Simulation summary

| formula | symmetry | method | remark | cell volume per atom [A^3/atom] | lab value |
|---|---|---|---|---|---|
| rock-salt magnesium oxide | - | PBE | - | 9.6 | volume = 9.35 Å³/atom (300 K, diffraction) |
| beta-bismuth monoiodide | - | PBE+D3(BJ) | - | 39.4 | volume = 39.78 Å³/atom (diffraction) |
| L12 FeCu3 | - | LDA | not the ground state | 11.1 | - |
| Li2VAlO4 | Pmmn, no. 59 | PBEsol | - | 9.7 | - |
| SnGe3Si8 | C2, no. 5 | r2SCAN | - | 21.8 | - |
| Hf3NiSi4 | Pm | PET-OMat-S (machine-learned potential) | - | 16.3 | - |
| LaYAl6 | P-6m2, no. 187 | SevenNet-l3i5 (machine-learned potential) | - | 21.0 | - |
| In2Al3As5 | R3m | MACE-MPA-0 (machine-learned potential) | - | 25.7 | - |
| InGaSbBi | R3m, no. 160 | PBEsol | - | 33.2 | - |
| RuIrW2O10 | Cm, no. 8 | PET-OMat-S (machine-learned potential) | - | 13.5 | - |
| Mg3ZnO4 | Pmmm, no. 47 | LDA | - | 9.3 | - |
| LaSi2NbO8 | I-4m2, no. 119 | PBEsol | - | 11.9 | - |
| Cd4ZnTe5 | R3m | PBEsol | - | 32.9 | - |
| CaCl2 | Fm-3m | PET-MAD-S 1.6+D3(BJ) (machine-learned potential) | - | 24.6 | CaCl2 (Pnnm): volume = 28.09 Å³/atom (diffraction) |
| Mg3ZnS3O | Amm2, no. 38 | PBEsol | - | 16.3 | - |
| Au2Hg6S3O | Pmm2, no. 25 | LDA | - | 19.9 | - |
| Lu2Si2O7 | C2/m | PBEsol | - | 12.6 | volume = 12.51 Å³/atom (293 K, diffraction) |
| LiSbS2 | C2/c | PBEsol | - | 19.7 | - |
| Nb2Cr2CN | P21/m, no. 11 | PBEsol | - | 11.1 | - |
| MgZn3O4 | P3m1, no. 156 | rigid-ion Morse (force field) | - | 11.7 | - |
| diamond-cubic germanium | Fd-3m, no. 227 | GFN1-xTB (tight binding) | - | 24.4 | volume = 22.64 Å³/atom (298 K, diffraction) |
| Cs2TiCl3Br3 | R3m, no. 160 | r²SCAN+rVV10 | - | 31.3 | - |
| MgGeTe3 | Pm, no. 6 | PBEsol | - | 28.8 | - |
| YScInN3 | Imm2, no. 44 | r²SCAN+D3(BJ)-ATM | - | 12.8 | - |
| rock-salt zinc oxide | - | rigid-ion Morse (force field) | - | 9.1 | ZnO (P63mc): volume = 11.90 Å³/atom (293 K, diffraction) |
| TlYS2 | R-3m, no. 166 | PBEsol | - | 25.0 | - |
| GaAlSbAs | I212121 | PBE | - | 26.7 | - |
| InGaN2 | Cm | PBEsol | - | 13.3 | - |
| BaSr3Zr4O12 | Pm | SevenNet-l3i5 (machine-learned potential) | - | 14.6 | - |
| LiMgCo12P8 | P-6m2, no. 187 | r2SCAN | - | 11.0 | - |
| Cu4BrCl3 | P-43m | LDA | - | 18.8 | - |
| Sn3SiGe2C2 | P3m1 | LDA | - | 19.4 | - |